DFT results

Calculations on the lanthanum tin oxide La3SnO [#221] with PBEsol yield a lowest optical phonon at the zone centre (negative if imaginary) of 96.26 cm⁻¹, an electron-phonon coupling constant λ of 0.613 and an electrons' mean free path at 300 K of 3.559 nm. When Al2Si4O11 (P-1) is measured, the volume is 13.06 Å³/atom (diffraction). Calculations on dehydroxylated pyrophyllite (Al2Si4O11) [#2] with r²SCAN+D3(BJ) yield a volume of 12.8 Å³/atom. Experiment gives unstrained Ca3SiO (Imma) a band gap of 0.87 eV (powder, diffuse reflectance). Calculations on Ca3SiO [#74] (ε_[010] = -1.2%, uniaxial) with HSE06 yield a calculated band gap of 0.48 eV. With r2SCAN, we obtain for the cesium molybdenum fluoride Cs2MoF5 [#123] (remark: not the ground state; doubtful) a hole mass (harmonic mean over directions) of 2.878 m_e. Calculations on intermetallic CoNi2IrAl4 [#47] with vdW-DF-C09 yield a calculated band gap of 0.00 eV. With LDA, we obtain for intermetallic Na5Sn2 [#166] a density of states within about 0.2 eV of the Fermi level of 0.232 states/eV per atom. With r2SCAN, we obtain for intermetallic LaPdCuZn [#160] a density of states within about 0.2 eV of the Fermi level of 0.581 states/eV per atom and a mean Fermi velocity of 5.151 10⁵ m/s. Calculations on intermetallic AlTaW4 [#65] with r2SCAN yield a density of states within about 0.2 eV of the Fermi level of 0.766 states/eV per atom. With r2SCAN, we obtain for the barium bismuth oxide Ba3BiO [#221] a density of states within about 0.2 eV of the Fermi level of 0.522 states/eV per atom, a shear modulus (Hill average) of 23.22 GPa, a Young's modulus (Hill average) of 58.54 GPa, an elastic constant C11 of 72.64 GPa, an elastic constant C12 of 24.86 GPa and an elastic constant C44 of 22.78 GPa. With MS0, we obtain for HfGeSi2O8 [Immm] an electron effective mass of 0.38 m_e. Calculations on Be3MgSeTe3 [#160] (ε_[0001] = -0.8%, uniaxial) with GFN1-xTB (tight binding) yield a lowest optical phonon at the zone centre (negative if imaginary) of 49.37 cm⁻¹. Calculations on the sodium aluminum selenide NaAlSe2 [#122] with r2SCAN yield a hole mass (harmonic mean over directions) of 0.639 m_e. With HSE12s+SOC, we obtain for NaCl-type HfC a calculated band gap of 0.00 eV. Calculations on Ba2CdB2O6 [#12] (ε_[010] = +2%, uniaxial) with r²SCAN+rVV10 yield a calculated smallest direct gap of 4.032 eV. With HSE06, we obtain for the silver silicide Ag4Si [#65] (with the lattice vectors of Pd4Si) a density of states within about 0.2 eV of the Fermi level of 0.263 states/eV per atom. With HSE06, we obtain for intermetallic RuPdZnGa [#47] a calculated band gap of 0.00 eV.